Task: estimate the rSCAN result for trigonal tellurium.
Answer: average volume per atom 36 Å³ per atom
When Te (P3121) is measured, the volume is 34.00 Å³/atom (diffraction).

Q: What does rev-vdW-DF2 give for tetragonal Zn₄ZrN₂As₂ (P4/mmm, #123) (remark: doubtful)?
A: The near-Fermi-level density of states (DOS, window half-width ≈ 0.2 eV) is 0.124 states/eV per atom.

Q: What does GGA-PBE give for orthorhombic tungstia (WO₃) (Pbca, #61)?
A: The average volume per atom is 14 Å³ per atom.
Measurements on WO3 (P21/c) find a volume of 13.24 Å³/atom (diffraction).

Q: What does GGA-PBE give for α-LiFeO2-type lithium indate (+1.2% biaxial strain parallel to (001)) (remark: without LO-TO splitting)?
A: The highest phonon wavenumber at q = 0 (without LO–TO splitting) is 501 cm-1.

Q: What does PET-OMAD-S+D3(BJ) (machine-learned potential) give for monoclinic ordered SnS₀.₇₅Se₁.₂₅ (Cm, #8) (-1.5% biaxial strain parallel to (010))?
A: The average volume per atom is 22 Å³ per atom.

Task: estimate the r²SCAN0 result for CuPt-ordered In2PAs (R3m).
Answer: calculated smallest direct gap 1.693 eV

Q: What does MACE-MPA-0 (machine-learned potential) give for monoclinic ordered LaTa₀.₅Nb₀.₅O₄ (C2, #5)?
A: The Voigt–Reuss–Hill shear modulus is 44.40 GPa, the VRH Young's modulus is 117.6 GPa, the Poisson's ratio νH in the Hill approximation is 0.325, the vL (polycrystal) is 5.083 km/s, the polycrystalline transverse sound velocity is 2.590 km/s and the Debye temperature from elastic wave velocities is 356.7 K.

Task: estimate the PBE0 result for zinc-blende cadmium(II) selenide (F4̄3m, #216) (+1% strain applied along the [110] axis).
Answer: calculated Eg 2.0 eV
In experiments on unstrained CdSe (zincblende, F-43m), the band gap is 1.7 eV (300 K).